We ran PBEsol on the (100) surface of CoNiSi2 (P21) (8.8 Å film) and found that its density of electronic states g(E) within roughly 0.2 eV on either side of the Fermi level is 0.563 states/eV per atom.
When 3C-silicon carbide is calculated with HSE06, the calculated largest Eg near the Fermi energy is 2.251 eV and the calculated E_LUMO − E_HOMO is 2.251 eV. Experimentally, SiC (F-43m) has a band gap of 2.4 eV (beta).
When Ru2CuAl (Pmn21) is calculated with PBEsol, the formation enthalpy is -0.08 eV atom⁻¹.
When As (Pm-3m) is calculated with r²SCAN, the density of electronic states g(E) within roughly 0.4 eV on either side of the Fermi level is 0.407 states/eV per atom.
We ran PW91 on the zinc-blende cadmium sulfide (110) surface (6.2 Å film) and found that its electron affinity (EA) is 4.04 eV. In experiments on CdS (P63mc), the electron affinity is 4.5 eV (approximate value).
When cubic gallium nitride is calculated with PET-OMat-S (machine-learned potential), the volume per atom is 11.8 Å³/atom. In the lab, GaN (P63mc) shows a volume of 11.52 Å³/atom (diffraction).
We ran PBE+D3(BJ) on Se_Te^0 in Zr2S2SeTe (P3m1, No. 156) (24-atom cell) and found that its density of electronic states g(E) within roughly 0.4 eV on either side of the Fermi level is 0.443 states/eV per atom.
When 4H-tin disulfide is calculated with PBEsol+D3, the orientationally averaged effective hole mass (harmonic average) is 0.672 m_0.
We ran PBE on Zr_Nb in scandium niobate (Pmc21, No. 26) (1 in 4) and found that its unit-cell edge length a is 3.384 Å, its unit cell dimension b is 5.427 Å, its c lattice constant is 7.520 Å, its ⟨d⟩ from the doped site to its 7 NNs is 2.176 Å and its relative change in mean atomic volume is 2.109 %.
When Hf2PS2Cl (Pm) is calculated with PBE+D3(BJ), the formation enthalpy is -1.39 eV atom⁻¹.
We ran HSE03 on the (110) surface of LiH (Fm-3m) (9.8 Å film) and found that its calculated lowest direct bandgap is 3.708 eV.
We ran revPBE on a freestanding sheet of 1T-tantalum disulfide (1 layer) and found that its electron work function is 4.97 eV. As measured, TaS2 (P-3m1) has a work function of 5.2 eV.